Computed values

At the r2SCAN level, UNb2B4 (Immm) (spin-unpolarized) shows a cell volume per atom of 12 Å^3/atom.
At the r2SCAN linear response, mean field level, MgVBrCl3 (P2/m) shows a mean-field T_N from linear-response exchange constants of 541 K.
At the r2SCAN level, MnO(OH)·H2O (P2_1) shows a cell volume per atom of 8 Å^3/atom.
At the r2SCAN level, U5As2S3 (R-3m) (remark: the magnetic order is undecided) shows a maximum local moment m_max of 2.49 μB, a saturation magnetization of 0.38 T, a magnitude of the spin polarisation of the Fermi-level density of states of 9 % and an E(lowest non-FM order) − E(FM) of -4 meV per magnetic atom.
At the r2SCAN level, magnesium cyanamide (MgCN2) (Pnnm) shows a cell volume per atom of 10 Å^3/atom.
At the r2SCAN+rVV10 level, Ba2SbBr (Fm-3m) shows a mass density of 5.53 g/cm³, an energy above the convex hull of competing phases of 60 meV per atom and a cohesive energy of 3.94 eV atom⁻¹.
In the lab, V6O11 (P-1) shows a formation enthalpy of -4099 kJ/mol (powder, 298.15 K, combustion calorimetry). According to r2SCANh, Magnéli phase V6O11 has a formation energy per atom of -2.7 eV atom⁻¹.
At the r2SCAN level, GdMg3Hg4 (Im-3m) shows a formation energy per atom of -0.3 eV atom⁻¹.
Experiment gives Tl2HgSnSe4 (I-42m) a band gap of 1.26 eV. At the an optimally tuned hybrid with spin-orbit coupling level, Tl2HgSnSe4 (I-42m) shows a calculated electronic band gap of 1.0 eV.
At the r2SCAN level, Tl3ScF6 (P-1) shows a mass density of 7.06 g/cm³, an energy above the convex hull of competing phases of 12 meV per atom and a cohesive energy of 4.41 eV atom⁻¹.
According to PBE, FeCo5Ge4 (Cm) has a magnetic moment of 0.4 μB per atom.
According to HSE06, Pb2Cl3F (Fmm2) has a formation energy per atom of -1.5 eV atom⁻¹.
At the rev-vdW-DF2 level, silicon tetrafluoride (SiF4) (I-43m) shows a lattice energy (E_latt) of 29.4 kJ/mol.
At the PBE level, CrSbSe (P213) shows a calculated smallest direct gap of 0.96 eV.
At the r2SCAN+U level, Ac2FeAlO6 (P4/mmm) shows a maximum local moment m_max of 3.88 μB, a saturation magnetization of 0.00 T and an E(lowest non-FM order) − E(FM) of -273 meV per magnetic atom.
At the optB86b-vdW level, cesium hexabromoselenate (Cs2SeBr6) (P-3m1) shows a magnetic moment of 0.0 μB per atom.
At the DD-r2SCANH with spin-orbit coupling level, RuIn3 (P4_2/mnm) shows a calculated electronic band gap of 0.6 eV.
According to r2SCAN, Ca2Ge2Bi (P4/mbm) has a mass density of 5.60 g/cm³, an energy above the convex hull of competing phases of 61 meV per atom, a cohesive energy of 3.49 eV atom⁻¹ and an electronic density of states at the Fermi level N(EF) of 0.20 per eV per atom.
At the r2SCAN level, AgFe(SO4)2 (C2/m) shows a cell volume per atom of 13 Å^3/atom.
According to r2SCAN, strontium aluminum niobate (Sr2AlNbO6) (Fm-3m) has a mass density of 5.50 g/cm³, an energy above the convex hull of competing phases of -48 meV per atom and a cohesive energy of 6.36 eV atom⁻¹.
According to r2SCAN, ScNi2CuAu2 (Cm) has a magnetic moment of 0.0 μB per atom.
According to r2SCAN, Na11Pt2Au7 (C2/m) has a magnetic moment of 0.0 μB per atom.
In experiments on V2O3F (rutile, P42/mnm), the density is 4.57 g/cm³ (X-ray density, X-ray cell). At the r2SCAN+U level, V2O3F (Cmcm) shows a mass density of 4.32 g/cm³ and an energy above the convex hull of competing phases of -1 meV per atom.
According to r2SCAN, Hf3GeN (Cmcm) has a formation energy per atom of -1.2 eV atom⁻¹.